{"formula": "RbNaCO3", "sg": "P63/mmc, No. 194", "xc": "r2SCAN", "shear modulus [GPa]": 15, "E [GPa]": 40}
{"formula": "Na3MnNH2", "sg": "P4/nmm, No. 129", "xc": "r2SCAN+rVV10", "net spin moment [μ_B/atom]": 0.0}
{"formula": "zirconium monogermanide", "sg": "Fm-3m, No. 225", "xc": "PBE", "calculated energy gap [eV]": 0.0, "measured": "ZrGe (Pnma): band gap 0 eV (metallic, no gap)"}
{"formula": "Ti3Mo3Ge2C", "sg": "P-62m, No. 189", "xc": "r2SCAN", "bulk modulus B [GPa]": 197}
{"formula": "inverse Heusler Mn2CoSi", "xc": "r2SCAN", "volume [Å³ per atom]": 11}
{"formula": "Ni4BeAs", "sg": "P-6, No. 174", "xc": "r2SCAN", "formation energy [eV/atom]": -0.2}
{"formula": "MgMn3Te4", "sg": "I-42m, No. 121", "xc": "r2SCAN+rVV10", "ferromagnetic stabilization energy relative to the lowest competing magnetic order [meV per magnetic atom]": -224}
{"formula": "silicon diarsenide", "sg": "P-42m, No. 111", "xc": "r2SCAN", "volume [Å³ per atom]": 22, "measured": "SiAs2 (Pa-3): volume 18.21 Å³/atom (diffraction)"}
{"formula": "NaGeTaO5", "sg": "C2/c", "xc": "r2SCAN", "volume [Å³ per atom]": 13, "measured": "volume 12.84 Å³/atom (diffraction)"}
{"formula": "germanium phosphide", "sg": "P4/mmm, No. 123", "xc": "r2SCAN+rVV10", "formation energy [eV/atom]": 0.1, "measured": "GeP (C2/m): formation enthalpy -21 kJ/mol, or -0.109 eV/atom (298.15 K)"}
{"formula": "Y2MnCoC2", "sg": "P42/mnm, No. 136", "xc": "r2SCAN", "formation energy [eV/atom]": -0.4}
{"formula": "dicobalt trisulfide", "sg": "R-3c, No. 167", "xc": "HSE06", "calculated minimum vertical gap between the valence and conduction bands [eV]": 0.96}
{"formula": "Na2Ni3S4", "sg": "Immm", "xc": "HSE06", "calculated minimum vertical gap between the valence and conduction bands [eV]": 2.08}
{"formula": "dirubidium tetrachlorochromate", "sg": "Cmce, No. 64", "case": "double counting: following, kelvin: 600", "xc": "PBEsol+DMFT at 600 K, paramagnetic", "largest long-time local moment (z component, paramagnetic DMFT) [μB]": 3.9, "maximum DMFT instantaneous local moment √⟨m_z²⟩ [μB]": 3.99}
{"formula": "Rb6Tl8O6Te", "sg": "R-3", "xc": "r2SCAN+rVV10", "crystal density [g/cm³]": 6.79, "energy above the convex hull of competing phases [meV/atom]": 86, "cohesive energy (E_coh) [eV/atom]": 2.99}
{"formula": "LiNbN2", "sg": "Pnma, No. 62", "xc": "HSE06", "calculated energy gap [eV]": 1.9}